DFT results

BaIn2O4 (barium indium oxide) in P21/c, with r2SCAN cell and atomic positions by G0W0@PBE → computed smallest valence-to-conduction band separation at the same k-point 2.80 eV; vs experiment: band gap 2.8 eV (monoclinic, powder, diffuse reflectance)
Sr3Cu2Sc2O5S2 in I4/mmm by r2SCAN+D4 → computed smallest valence-to-conduction band separation at the same k-point 2.33 eV; vs experiment: band gap 3.14 eV (undoped)
Ba2GaSe4 (barium gallium selenide) in P21/c, structure relaxed with r2SCAN+rVV10 by r2SCAN0 → computed smallest valence-to-conduction band separation at the same k-point 2.77 eV; vs experiment: band gap 1.63 eV (UV/vis/NIR diffuse reflectance)
Pd3P2S8 in P-3m1 by HSE06 → computed smallest valence-to-conduction band separation at the same k-point 2.84 eV